Calculated properties

When a slab model of the (11-20) surface of Y2CF2 (about 7 Å thick (on the ordered crystal's own axes)) is calculated with N12, the calculated min. direct gap is 1.248 eV.

We ran HSE03 on the (001) face of barium silver hafnium selenide BaAg2HfSe4 [I222] (12.7 Å film) and found that its calculated min. direct gap is 1.935 eV.

When TlHF2(100) [I4/mcm] (14.6 Å film) is calculated with GGA-PBEsol, the calculated min. direct gap is 3.481 eV.

When HgZnSeTe(100) [Pmn2_1] (6.4 Å film) is calculated with r²SCAN+SOC, the calculated min. direct gap is 1.504 eV.

We ran TM on Ra2SrPo3 [P-3m1] and found that its calculated min. direct gap is 1.752 eV.

When Zn5SSe2Te2(100) [I-4m2] (6.1 Å film) is calculated with HISS+SOC, the calculated min. direct gap is 2.639 eV.

We ran HSE06 hybrid DFT on the (110) surface of rutile MgF2 [P42/mnm] (13.1 Å film) and found that its calculated min. direct gap is 8.277 eV. Experimentally, bulk MgF2 (P42/mnm) has a band gap of 12.4 eV (reflectance).

When the (110) face of titanium telluride TiTe4 [P4/mcc] (9.1 Å film) is calculated with HSE06 hybrid DFT, the calculated min. direct gap is 0.498 eV.